Computed values

HSE06@PBE gives ordered LiCd0.5Zn0.5F3 in R3 (ε_biax = -1.5% in the (11-20) plane) a calculated electronic band gap of 6.31 eV. GW (G0W0@PBE) predicts that zincblende gallium arsenide in F-43m (ε_biax = -0.75% in the (110) plane) has a calculated electronic band gap of 1.01 eV. In the lab, unstrained GaAs (cubic, F-43m) shows a band gap of 1.4 eV (298 K). PBE0 gives ordered Ge0.75Si0.25 in P3m1 (ε_biax = -1.5% in the (0001) plane) a calculated electronic band gap of 1.48 eV. PBEsol gives TiSiC2 in P63mc (on the lattice of NbSiC2) a calculated electronic band gap of 0.64 eV. PBEsol gives Fe2BiAlO6 in R3 (at the lattice parameters of TiBiFe2O6) a calculated electronic band gap of 0.47 eV. PBE gives VHgPb3P4 in P-43m (under 2 GPa) a calculated electronic band gap of 0.00 eV. PBE gives ordered Hf0.5Zr0.5SiO4 in Amm2 a calculated electronic band gap of 2.76 eV. PBE gives lithium indium telluride (LiInTe2) in R-3m a calculated electronic band gap of 0.00 eV. Experimentally, LiInTe2 (tetragonal, I-42d) has a band gap of 1.5 eV (direct). LDA (VWN) predicts that In3P2Sb in I-4m2 has a calculated electronic band gap of 0.00 eV. WC gives Ni3Mo2P in P63/mmc (ε_biax = -0.75% in the (10-10) plane) a calculated electronic band gap of 0.00 eV. LDA (VWN) gives AgPtRu2 in P3m1 (under 12 GPa) a calculated electronic band gap of 0.00 eV. r2SCAN predicts that NbHfSi4 in F222 has a calculated electronic band gap of 0.00 eV. HSEsol gives TaGdP2Cl2 in R-3m a calculated electronic band gap of 0.00 eV. HSE06 predicts that ordered Ga2Se1.5Te1.5 in Pm has a calculated electronic band gap of 0.59 eV. HSE06 gives ordered Cd0.5Mg0.5SnO3 in R3 a calculated electronic band gap of 3.17 eV. PBEsol predicts that wurtzite aluminum arsenide in P63mc has a calculated electronic band gap of 1.62 eV. In the lab, AlAs (F-43m) shows a band gap of 2.17 eV (indirect, approximate). PBE0@PBE gives SnHfO4 in Pnc2 a calculated electronic band gap of 5.20 eV. PBE gives RbPb2Cl5 in I4/mcm (at 3 GPa) a calculated electronic band gap of 3.64 eV. In experiments on RbPb2Cl5 (monoclinic, P21/c) at ambient pressure, the band gap is 4.83 eV. PBE+D3(BJ) predicts that Ti2Pt2SSe7 in P3m1 (+5.4% shear strain between [1-100] and [11-20]) has a calculated electronic band gap of 0.00 eV. rev-vdW-DF2 predicts that RuCaN2 in R3m (at the lattice parameters of PbRuN2) has a calculated electronic band gap of 0.00 eV. optB88-vdW gives niobium tetrachloride (NbCl4) in C2/m (under 2 GPa) a calculated electronic band gap of 0.90 eV. HSE06@PBE gives tin carbide (SnC) in P63mc (ε_biax = +3% in the (0001) plane) a calculated electronic band gap of 1.17 eV. HSE06@PBE predicts that ZrSi5N8 in I-4 has a calculated electronic band gap of 4.80 eV. PBE+D3 gives Ge3Si3N8 in P-6 (+3% biaxial strain in the (0001) plane, other dimensions held) a calculated electronic band gap of 2.60 eV. PBE predicts that GaScLa2O6 in P4/mmm has a calculated electronic band gap of 2.94 eV. optB88-vdW gives zirconium silicate (ZrSiO4) in P-3m1 a calculated electronic band gap of 3.89 eV. In the lab, ZrSiO4 (body-centred tetragonal, I41/amd) shows a band gap of 6.5 eV (approximate experimental value). r2SCAN predicts that InBN2 in R3m has a calculated electronic band gap of 1.18 eV. HSE06 gives cubic scandium nitride (ε_biax = -2.25% in the (001) plane) a calculated electronic band gap of 0.80 eV. Experiment gives unstrained ScN (rock salt, Fm-3m) a band gap of 1.2 eV (ARPES). r2SCAN gives AlGaInP3 in P3m1 a calculated electronic band gap of 1.51 eV. HSE06@PBE gives MgGeF4 in Pmn21 a calculated electronic band gap of 5.53 eV. PBE0@PBE predicts that alpha-cristobalite GeO2 in P41212 (+0.5% uniaxial strain along [110]) has a calculated electronic band gap of 6.07 eV. Experiment gives unstrained GeO2 (rutile, P42/mnm) a band gap of 4.68 eV. LDA predicts that YGa2B3As6 in P3m1 has a calculated electronic band gap of 0.00 eV.